Calculated properties

Boltzmann equation in r2SCAN+rVV10 run on Zn3GeP2Se2 [I-42d] finished: highest-to-lowest directional ratio of lattice thermal conductivity κl at 300 K obtained by solving the BTE with r2SCAN force constants = 1.15, minimum over directions of the lattice thermal conductivity κl at 300 K from r2SCAN Boltzmann transport = 9.40 W/m·K, average phonon broadening relative to mode frequency at 300 K from the BTE with the r2SCAN functional = 0.85 %, direction-averaged lattice thermal conductivity κL at 300 K from dispersion-corrected r2SCAN = 10.3 W/m·K
Boltzmann equation in r2SCAN+rVV10 run on tetragonal Ru2TiGe [P4/mmm, no. 123] (remark: without scattering by electrons; metallic, and in good metals electrons carry most of the heat; the lattice part leaves out scattering by electrons, so may be too high) finished: highest-to-lowest directional ratio of lattice thermal conductivity κl at 300 K obtained by solving the BTE with r2SCAN force constants = 1.38, minimum over directions of the lattice thermal conductivity κl at 300 K from r2SCAN Boltzmann transport = 13.96 W/m·K, direction-averaged lattice thermal conductivity κL at 300 K from dispersion-corrected r2SCAN = 17.5 W/m·K [expt.: Ru2TiGe (Fm-3m): thermal conductivity = 11.2 W/(m K) (polycrystal, 300 K, less the electrons' part, PPMS thermal transport)]
Boltzmann equation in r2SCAN run on tetragonal Al2CS [I-42d, no. 122] finished: highest-to-lowest directional ratio of lattice thermal conductivity κl at 300 K obtained by solving the BTE with r2SCAN force constants = 1.12, minimum over directions of the lattice thermal conductivity κl at 300 K from r2SCAN Boltzmann transport = 62.20 W/m·K, mean phonon Γ/ω (r2SCAN, 300 K) = 0.3 %, direction-averaged lattice contribution to the thermal conductivity at 300 K from Boltzmann transport theory at the r2SCAN level = 64.62 W/m·K
Boltzmann equation in r2SCAN+rVV10 run on orthorhombic Zn7CoTe8 [Pmm2, no. 25] (remark: without scattering by spins) finished: highest-to-lowest directional ratio of lattice thermal conductivity κl at 300 K obtained by solving the BTE with r2SCAN force constants = 1.08, minimum over directions of the lattice thermal conductivity κl at 300 K from r2SCAN Boltzmann transport = 18.40 W/m·K, direction-averaged lattice contribution to the thermal conductivity at 300 K from Boltzmann transport theory at the r2SCAN level = 19.03 W/m·K, mean phonon thermal conductivity κph at 300 K and 50 nm grain size calculated using r2SCAN with van der Waals corrections = 4.3 W/m·K